The (001) surface of Fe4Pt3Pd2 in C2/m (15.3 Å film) was studied in TM, where its magnetic moment equals 1.60 μB per atom.
Sr substituting for Ca in Ca2LaAl9 in R-3m (1 in 8) was studied in r²SCAN, where its DOS within ~0.4 eV of EF equals 0.414 states/eV per atom.
The (110) surface of LiAlSe₂ in #122 (4.1 Å film) was studied in PBEsol, where its ionization energy equals 6.29 eV.
Sc3Ta2NbC6 in C2/m was studied in r²SCAN, where its shortest interatomic distance equals 2.221 Å.
Within N12, the (001) surface of Y2CoAl4Ge2 in I4/mmm (9.7 Å film) is found to have a DOS within ~0.2 eV of EF of 0.595 states/eV per atom.
Within r2SCAN+D3(BJ), a Bi(Ga) center (site 1 of 2) in GaSe in #187 (1 in 16) is found to have a calculated largest gap near EF of 0.951 eV and a calculated E_LUMO − E_HOMO of 0.951 eV. Experiment gives undoped GaSe (epsilon (2H) layered polytype, P-6m2) a band gap of 1.95 eV (optical absorption).
An atomically thin sheet of TiBr₂ was studied in PBEsol, where its electron affinity χ equals 4.04 eV.
A neutral v(S) center (3-fold site) in Hf₄CuS₈ in #119 (26-atom cell) was studied in r²SCAN (remark: doubtful: the cell's symmetry or starting geometry may have kept it from a lower structure), where its DOS within ~0.4 eV of EF equals 0.398 states/eV per atom.
The (100) surface of NbFeGe in #62 (12.5 Å film) was studied in HSE06 (remark: doubtful: it includes the strain energy of another functional's geometry), where its surface energy γ equals 2.78 J/m2.
Within HSE06, the (010) surface of ScZr₇ in #71 (9.8 Å film) is found to have a workfunction of 3.41 eV.
YLu₃S₃O₄ in #38 was studied in PBEsol, where its harmonic mean of the directional hole effective masses equals 0.785 mₑ and its mixing energy relative to Y₄S₃O₄ and Lu₄S₃O₄ in the Amm2 structure equals 5.207 meV atom⁻¹.
Within PBEsol, Fe₄Co₃ in #139 is found to have a mean atomic volume of 11.0 Å³/atom.
SrRh2Zn in R-3m was studied in PBEsol, where its E_form equals -0.24 eV per atom.
Within PBEsol, Mn₆CN₂ in #162 is found to have a bulk modulus K of 249 GPa.
Within r²SCAN, a neutral v(W) center (4-fold site) in W₄C₃ in #139 (35-atom cell, C-rich) is found to have an E_f of 1.08 eV.
Within PBEsol, Ta₄Rh₅ in #139 is found to have a DOS within ~0.2 eV of EF of 0.831 states/eV per atom.
KO3I in P21/m was studied in HSE06, where its calculated Eg^dir equals 4.073 eV. As measured, KO3I (P1) has an optical gap of 4.02 eV (single crystal, 298 K, optical absorption edge).
A F(O) center (site 2 of 2) in TiSn₂O₆ in #136 (1 in 24) was studied in PBEsol, where its M_tot per cell equals 0.926 μ_B and its largest atomic spin magnetic moment equals 0.182 μ_B.
Within PET-MAD-S 1.6 (machine-learned potential), the (100) surface of Ta₄Ga₂N in #55 (3.6 Å film) is found to have a surface energy γ of 2.59 J/m2.
Within r²SCAN, Pt2Co5Rh3Ni6 in C2 is found to have a mean atomic volume of 12.1 Å³/atom.
The (100) surface of Hf₂TiCrN₄ in #119 (6.6 Å film) was studied in WC, where its workfunction equals 2.69 eV.
Within HSE06, CoPt₂Ni₄ in #12 is found to have a magnetic moment of 0.93 μB per atom.
The (101̄1) surface of hexagonal YSi₂ (15.7 Å film) was studied in LDA (remark: doubtful: it includes the strain energy of another functional's geometry), where its surface energy γ equals 0.85 J/m2.
Within HSEsol, the (100) surface of La₆AgGa in #139 (10.6 Å film) is found to have a workfunction of 2.87 eV.
Within rVV10, a W(Nb) center in 2H-NbSe₂ (1 in 8) is found to have a substitution energy E_sub of 1.06 eV.
Within r2SCAN+D4+SOC, Ba₈AuIn₂ in #12 is found to have a DOS within ~0.4 eV of EF of 0.914 states/eV per atom.
CoPdAu₂Ni₃ in #44 was studied in PBEsol, where its mean atomic volume equals 13.0 Å³/atom.
The (101̄0) surface of CoPt₅ in #189 (8.2 Å film) was studied in WC, where its magnetic moment equals 0.61 μB per atom.
ordered CaZn₀.₇₅Cd₀.₂₅ in #69 was studied in PET-MAD-S 1.6 (machine-learned potential) (remark: doubtful), where its mean atomic volume equals 25.3 Å³/atom.
Within HISS, a neutral v(In) center in YNi₄In in #216 (24-atom cell) is found to have a DOS within ~0.4 eV of EF of 0.476 states/eV per atom.
Within r2SCAN+SOC, a neutral v(In) center in Ba₉In₄N in #2 (28-atom cell) is found to have a DOS within ~0.4 eV of EF of 0.940 states/eV per atom.
A neutral v(Ba) center (site 2 of 2) in Ba₃ZrCr₂O₉ in #164 (30-atom cell, from the pure elements) was studied in r²SCAN (remark: doubtful), where its E_f equals 7.88 eV.